Calculated properties

Compound  Space group  System  Theory  Result  experiment
LuBiO2Se  Cmcm  -  r2SCAN+rVV10  magnetic moment per atom 0.00 μB per atom  -
CaO2  Pnma  -  hybrid DFT (HSE06)  computed energy gap 5.01 eV  -
CaU4O13  P-1  NSP calculation  DFT (r2SCAN)  computed Eg^dir 1.93 eV  -
PaAuSi  I41md  -  DFT (r2SCAN)  density ρ 12.23 g/cm³; energy of cohesion 5.35 eV atom⁻¹; density of states at the Fermi level 0.418 per eV per atom  -
CsK2Cu2Cl7  Ccce  -  r2SCAN+rVV10  magnetic moment per atom 0.00 μB per atom  -
Th6Ir2Al  Immm  -  the learned potential PET-MAD, at its own relaxed structure and not DFT's  average atomic volume at the MLIP-relaxed geometry 26.96 Å³/atom; formation energy of the structure optimised solely with a machine-learnt potential -0.579 eV atom⁻¹; energy above hull after MLIP-only relaxation 80 meV per atom  -
K2IF2  I4/mmm  -  hybrid DFT (HSE06)  computed energy gap 1.78 eV  -
TaV2C2  P63/mmc  NSP calculation  DFT (r2SCAN)  G 133 GPa; Young's modulus of elasticity 340 GPa  -
gamma-TeO2  P212121  -  DFT-PBE  V/N 17.1 Å³/atom  volume = 15.23 Å³/atom (diffraction)
BaBeTe2  C2/c  -  DFT (r2SCAN)  magnetic moment per atom 0.00 μB per atom  -
thiogallate-type Hg2SnSe4  -  -  hybrid DFT (HSE06)  computed Eg^dir 1.09 eV; density ρ 6.78 g/cm³  density = 7.13 g/cm³ (thiogallate (defect chalcopyrite), calculated from lattice parameters, X-ray)
CuSbOS  Pmn21  -  hybrid DFT (HSE06)  computed Eg^dir 1.90 eV; density ρ 6.12 g/cm³; decomposition energy ΔEd (compound minus competing phases) 95 meV per atom  -
LaMnAl3  I-4m2  -  DFT (r2SCAN)  density ρ 4.33 g/cm³; energy of cohesion 3.98 eV atom⁻¹; density of states at the Fermi level 0.439 per eV per atom  -
AgMnF5  C2/c  -  r2SCAN+U  density ρ 4.30 g/cm³; decomposition energy ΔEd (compound minus competing phases) 3 meV per atom; density of states at the Fermi level 0.17 per eV per atom  -
Tl2ZnTe4  I-42d  -  r2SCAN+rVV10  incompressibility 21 GPa  -
Gd2MnFeC4  Pm  -  DFT (r2SCAN)  density ρ 7.66 g/cm³; decomposition energy ΔEd (compound minus competing phases) 12 meV per atom; energy of cohesion 6.07 eV atom⁻¹; density of states at the Fermi level 0.42 per eV per atom  -
YNiI  P-3m1  -  r2SCAN+rVV10  V/N 26.4 Å³/atom  -
KFeO2  R32  -  r2SCAN+U  density ρ 3.26 g/cm³; decomposition energy ΔEd (compound minus competing phases) 26 meV per atom  -
HSBr  P21  -  rev-vdW-DF2  V/N 20.8 Å³/atom  -
Ni9Ga7  Pm-3m  -  DFT (r2SCAN)  density ρ 9.02 g/cm³; decomposition energy ΔEd (compound minus competing phases) 56 meV per atom; energy of cohesion 4.19 eV atom⁻¹; density of states at the Fermi level 0.51 per eV per atom  -
SnSe  I4mm  -  r2SCAN+rVV10  formation energy from the elements -0.44 eV atom⁻¹  SnSe (Pnma): formation enthalpy = -94.1 kJ/mol (298 K)
Li2PbO3  C2/m  -  DFT-PBE  V/N 11.3 Å³/atom  -
BiTeBr  P21/m  -  hybrid DFT (HSE06)  computed Eg^dir 1.77 eV  BiTeBr (P3m1): smallest direct gap = 0.59 eV (absorption edge)
Eu2ScTaO6  P21/c  -  DFT-PBE  V/N 13.2 Å³/atom  -